Calculated properties

Q: What does LDA give for cubic plutonium germanide (PuGe3) (No. 221) (remark: not the ground state)?
A: The magnetization M is 1.17 Bohr magnetons per atom.

Q: What does PBEsol give for monoclinic In3Y4Fe2 intermetallic (No. 10)?
A: The magnetization M is 0.28 Bohr magnetons per atom.

Q: What does r2SCAN give for orthorhombic Fe13Ni intermetallic (No. 38) (remark: doubtful: it relaxed to a cell whose proportions differ from the given one's by over 8%)?
A: The magnetization M is 2.65 Bohr magnetons per atom.

Task: estimate the PBEsol result for cubic GdAg2In intermetallic (No. 225).
Answer: magnetization M 1.78 Bohr magnetons per atom

Q: What does HSE12 give for Y6FeBi2 (P-62m) (on the lattice of Y6FeSb2)?
A: The magnetization M is 0.09 Bohr magnetons per atom.

Task: estimate the PBEsol result for B2 AlFe (uniaxial [110] strain of +2%).
Answer: magnetization M 0.35 Bohr magnetons per atom

Q: What does PBEsol+SOC give for DyLi2Pb (Fm-3m) (on the lattice of DyPd2Pb)?
A: The magnetization M is 1.12 Bohr magnetons per atom.

Task: estimate the PBEsol result for orthorhombic manganese boride (MnB4) (No. 58) (+1% biaxial strain parallel to (100)).
Answer: magnetization M 0.11 Bohr magnetons per atom

Task: estimate the r2SCAN result for hexagonal HoSH (No. 187).
Answer: magnetization M 1.32 Bohr magnetons per atom

Q: What does PBEsol give for rhombohedral MnFe2Al4 intermetallic (No. 166) (P = 20 GPa) (remark: doubtful)?
A: The magnetization M is 0.00 Bohr magnetons per atom.

Q: What does PBEsol+SOC give for tetragonal OsRbCsCl4Br2 (No. 119)?
A: The magnetization M is 0.16 Bohr magnetons per atom.

Q: What does PBEsol+SOC give for rhombohedral SnMnTlKI6 (No. 146)?
A: The magnetization M is 0.50 Bohr magnetons per atom.

Q: What does LDA+SOC give for rutile VO2 (P42/mnm)?
A: The magnetization M is 0.30 Bohr magnetons per atom.

Q: What does PBEsol give for MnFe (Cmmm) (remark: doubtful)?
A: The magnetization M is 0.00 Bohr magnetons per atom.

Q: What does HSE06 give for tetragonal Fe9Co2Ni intermetallic (No. 123)?
A: The magnetization M is 2.56 Bohr magnetons per atom.

Task: estimate the r2SCAN result for rhombohedral Rh4Fe intermetallic (No. 166) (P = 4 GPa).
Answer: magnetization M 0.67 Bohr magnetons per atom

Q: What does r2SCAN+rVV10 give for ReCl6 (P-31m) (+1% biaxial strain in the (0001) plane)?
A: The magnetization M is 0.14 Bohr magnetons per atom.

Q: What does WC give for RuAuF6 (R-3m)?
A: The magnetization M is 0.37 Bohr magnetons per atom.

Q: What does LDA give for hexagonal tungsten iron arsenide (W2Fe3As) (No. 194) (moments aligned in the same direction)?
A: The magnetization M is 0.48 Bohr magnetons per atom.

Q: What does r2SCAN give for trigonal VHfSe2Te2 (No. 156) (P = 1.5 GPa)?
A: The magnetization M is 0.21 Bohr magnetons per atom.

Q: What does r2SCAN+rVV10 give for monoclinic manganese chloride (MnCl2) (No. 4) (at the lattice parameters of CrCl2)?
A: The magnetization M is 0.00 Bohr magnetons per atom.

Q: What does r2SCAN give for CoAg (R-3m)?
A: The magnetization M is 0.94 Bohr magnetons per atom.

Experiment gives MnB (Pnma) a saturation moment per atom of 0.93 μB (VSM).
Q: What does r2SCAN give for FeB-type MnB (No. 62) (+−+− spin arrangement)?
A: The magnetization M is 0.00 Bohr magnetons per atom.

Task: estimate the LC-ωPBE result for tetragonal copper manganese hafnium sulfide (Cu2MnHfS4) (No. 121).
Answer: magnetization M 0.00 Bohr magnetons per atom

Task: estimate the HSE06 result for trigonal barium manganese zinc fluoride (BaMnZnF6) (No. 149).
Answer: magnetization M 0.56 Bohr magnetons per atom

Q: What does PBEsol+SOC give for tetragonal TaMn2In intermetallic (No. 123) (ferromagnetic)?
A: The magnetization M is 0.66 Bohr magnetons per atom.

Experiment gives unstrained Pt3Cr (Cu3Au type, Pm-3m) a saturation moment per atom of 0.545 μB (0 K, ordered state).
Task: estimate the BEEF-vdW result for Cu3Au-type Pt3Cr (-3% biaxial strain parallel to (110)).
Answer: magnetization M 0.68 Bohr magnetons per atom

Q: What does PBEsol give for orthorhombic cesium neptunium copper sulfide (CsNpCuS3) (No. 63) (uniaxial [010] strain of +1%)?
A: The magnetization M is 0.50 Bohr magnetons per atom.

Q: What does r2SCAN give for tetragonal MoO2 (-1.5% biaxial strain parallel to (110))?
A: The magnetization M is 0.67 Bohr magnetons per atom.

Q: What does LDA give for Mn6Te5S (R3) (+1.6% uniaxial strain along [11-20])?
A: The magnetization M is 0.00 Bohr magnetons per atom.

Task: estimate the r2SCAN result for tetragonal Ru4CoAu4 intermetallic (No. 139) (-1.2% biaxial strain parallel to (100)).
Answer: magnetization M 0.56 Bohr magnetons per atom

Task: estimate the r2SCAN result for tetragonal UFeGa5 intermetallic (No. 123) (uniaxial [110] strain of +3%) (remark: doubtful: the run may have ended in a false, metastable or unconverged electronic or spin state).
Answer: magnetization M 0.16 Bohr magnetons per atom